Computed values

WSbBi (I4/mmm) (+1.6% uniaxial strain along [001]) was studied in r2SCAN+rVV10, where its volume equals 26.0 Å3/atom.
Within BLYP, Sc3Ni (Cmcm) (-1.5% biaxial strain in the (001) plane) is found to have a DOS within ~0.2 eV of EF of 1.411 states/eV per atom.
Fe3Ga (Immm) was studied in r2SCAN meta-GGA, where its DOS within ~0.2 eV of EF equals 0.480 states/eV per atom, its average band velocity magnitude at EF equals 4.683 10⁵ m/s, its spin polarisation of the electronic states near the Fermi level equals -35.41 % and its highest spin moment of any atom equals 2.677 μ_B. In experiments on Fe3Ga (Fm-3m), the ordered moment is 2.5 μB (for Fe).
Fe3CoPtNi7 (Pmmm) (+1% (001) biaxial strain) was studied in DFT (PBEsol), where its DOS within ~0.4 eV of EF equals 0.854 states/eV per atom, its spin polarisation of the electronic states near the Fermi level equals -55.49 %, its highest spin moment of any atom equals 2.899 μ_B, its energy relative to the unstrained structure equals 1.860 meV/atom and its mean in-plane stress (negative in compression) equals 2.635 GPa.
VGe2 (Pnma) was studied in DFT (PBEsol), where its DOS within ~0.4 eV of EF equals 0.708 states/eV per atom, its G_VRH equals 93.73 GPa, its aggregate Young's modulus Y (VRH) equals 230.6 GPa, its Poisson's ratio νH in the Hill approximation equals 0.230, its longitudinal wave velocity of the polycrystalline aggregate equals 6.059 km/s and its shear sound speed (polycrystalline) equals 3.589 km/s.
Within r2SCAN+D3(BJ), ordered CrS1.5Se0.5 (P3m1) (-0.5% (0001) biaxial strain) is found to have a unit cell dimension a of 3.058 Å, a unit-cell edge length c of 12.42 Å, a ρ of 4.608 g/cm³, an average nearest-neighbor distance of 2.297 Å, a smallest first-neighbour distance of chromium of 2.270 Å and a distance from chromium to the furthest atom in its first coordination sphere of 2.392 Å.
Within HSE06+D3(BJ), CTe2 (Pbcn) is found to have a volume of 31.0 Å3/atom.
Ca2InGaN2 (P4mm) was studied in SevenNet-0 (machine-learned potential), where its minimum optical phonon frequency ω_min at the Γ point (imaginary modes negative) equals 74.34 1/cm.